Calculated properties

Q: What does r2SCAN+rVV10 give for Na6CaPdSc2O8 (P-1, #2)?
A: The calculated density is 3.57 g cm⁻³, the E_compound − E_competing phases is 37 meV/atom and the E_coh per atom is 4.80 eV per atom.

Task: estimate the r2SCAN+rVV10 result for AlCH (P4/nmm).
Answer: calculated density 2.04 g cm⁻³, E_compound − E_competing phases 143 meV/atom and E_coh per atom 4.69 eV per atom

Task: estimate the DFT (r2SCAN) result for Sc11Nb3O24 (P1).
Answer: calculated density 4.45 g cm⁻³, E_compound − E_competing phases 8 meV/atom and E_coh per atom 7.08 eV per atom

Q: What does vdW-DF3-opt2 give for GeTe2O8 (C2/m)?
A: The calculated density is 5.38 g cm⁻³.

Task: estimate the DFT (r2SCAN) result for GaAl2C (P3m1, #156).
Answer: calculated density 3.74 g cm⁻³, E_compound − E_competing phases 184 meV/atom, E_coh per atom 4.35 eV per atom and N(EF) 0.31 per eV per atom

Q: What does r2SCAN+rVV10 give for MgS (P63/mmc)?
A: The calculated density is 2.23 g cm⁻³, the E_compound − E_competing phases is 68 meV/atom and the E_coh per atom is 4.08 eV per atom.
Experiment gives MgS (Fm-3m) a density of 2.7 g/cm³ and a cohesive energy of 4.04 eV per atom (with the zero-point energy taken out).

Q: What does MS2 give for DyTiO2N (Pna21)?
A: The calculated density is 7.52 g cm⁻³.

Q: What does DFT (r2SCAN) give for K7GaSbP (C2/m, #12)?
A: The calculated density is 1.49 g cm⁻³, the E_coh per atom is 1.80 eV per atom and the N(EF) is 0.349 per eV per atom.

Task: estimate the DFT (r2SCAN) result for CsRbAu2 (Fm-3m).
Answer: calculated density 6.84 g cm⁻³

Task: estimate the r2SCAN+rVV10 result for In3Ir5S12 (Cc, #9).
Answer: calculated density 6.99 g cm⁻³, E_compound − E_competing phases 42 meV/atom and E_coh per atom 4.69 eV per atom

Q: What does DFT (r2SCAN) give for alpha-nickel(II) sulfide?
A: The calculated density is 5.37 g cm⁻³, the E_compound − E_competing phases is -24 meV/atom and the E_coh per atom is 4.29 eV per atom.
When NiS (P63/mmc) is measured, the density is 5.5 g/cm³ (NiAs type). When NiS (phase not stated) is measured, the cohesive energy is 189 kcal/mol.

Task: estimate the r2SCAN+U result for GeO2 (I4/m).
Answer: calculated density 5.10 g cm⁻³
In experiments on GeO2 (phase not stated), the density is 4.2 g/cm³.